DFT results

crystal	symmetry	system	theory	theoretical band gap E<sub>g</sub> [eV]	experimental value
PdAuAgIn	R-3m	-	r²SCAN	0.0	-
CaGa<sub>2</sub>	P6<sub>3</sub>/mmc	-1% biaxial strain in the (0001) plane	r²SCAN	0.0	-
TeMoO<sub>6</sub>	P4mm	on the lattice of WMoO6	PW91	0.2	-
CuNbO<sub>3</sub>	R-3c	-	HSE03	1.1	CuNbO3 (C2/m): band gap 1.89 eV (powder, diffuse reflectance)
GaAl2N3	Immm	+1.6% uniaxial strain along [100]	GW (G₀W₀@PBE)	4.1	GaAl2N3 (alloy, P63mc): band gap 4.87 eV (film, optical transmittance and reflectance)
Hf<sub>3</sub>SSe<sub>5</sub>	R3	-0.5% biaxial strain in the (0001) plane	optB88-vdW	0.6	-
Zn4SnSiO8	I-4	-	LDA	1.9	-
HfZrO<sub>4</sub>	C2/m	-	HSE06@PBE	5.5	-
Ta2S5	I4/mmm	at 3 GPa	HSE06	0.0	-
Mo3Co8Al	R3m	-	GGA-PBE	0.0	-
HfGeSi<sub>2</sub>O<sub>8</sub>	Cmm2	-	GGA-PBE	2.7	-
Cd<sub>2</sub>HgZn<sub>3</sub>Te<sub>6</sub>	P3m1	P3m1 order with 20% unlike pairs	GLLB-SC	0.9	-
Cs<sub>4</sub>BiNbCl<sub>12</sub>	R-3m	-	r²SCAN	0.5	-
Co<sub>2</sub>Ni<sub>2</sub>PtSi<sub>3</sub>	Pm	-	GGA-PBEsol	0.0	-
NiAl<sub>3</sub>	R-3m	-	rSCAN	0.0	NiAl3 (Pnma): band gap 0 eV (metallic, no gap)
GaBAs<sub>2</sub>	R3m	-	HSE06@PBE	0.8	-
lithium niobate-type ZnGeO<sub>3</sub>	-	-1% biaxial strain in the (10-10) plane	HSE06@PBE	3.2	-
MoHfP2	P-3m1	+2.4% uniaxial strain along [11-20]	GGA-PBE	0.0	-
double perovskite Ba<sub>2</sub>LuSbO<sub>6</sub>	-	-	GGA-PBEsol	3.5	-
cubic BaF<sub>2</sub>	Fm-3m	-	GW (G₀W₀@PBE)	9.7	band gap 10.5 eV
In<sub>2</sub>Sb<sub>2</sub>SeTe<sub>5</sub>	Pm	on the lattice of As2Sb2SeTe5	PBE+D3(BJ)	0.0	-
Pb2LaNbO6	Pmm2	-	PBE0@PBE	3.6	-
cubic perovskite PbSnO<sub>3</sub>	-	-	HSEsol	3.0	PbSnO3 (Fd-3m): band gap 2.8 eV (powder, UV-vis diffuse reflectance)
SnGeSi<sub>14</sub>	P-42m	-	HSE06@PBE	0.9	-
Co3NiGe2	Pm	+4.5% shear strain between [100] and [010]	vdW-DF-cx	0.0	-
B1 SrTe	-	+1.6% biaxial strain in the (001) plane	HSE06@PBE	2.5	unstrained SrTe (Fm-3m): smallest direct gap 3.6 eV (optical spectroscopy)
Cu<sub>2</sub>InAlO<sub>4</sub>	P-3m1	on the lattice of Cu2InGaO4	HSE06	1.9	-
TlScF4	P4/mmm	-	GW (G₀W₀@LDA)	7.3	-
alpha-AgSbS<sub>2</sub>	C2/c	-	r²SCAN	1.6	band gap 1.7 eV (miargyrite)
Si<sub>2</sub>CGe	Pmn2<sub>1</sub>	+0.75% biaxial strain in the (001) plane	GGA-PBE	0.0	-
FeNiB<sub>2</sub>	Pmn2<sub>1</sub>	+2% biaxial strain in the (001) plane	LDA	0.0	-
CuSe	F-43m	-	GGA-PBE	0.0	-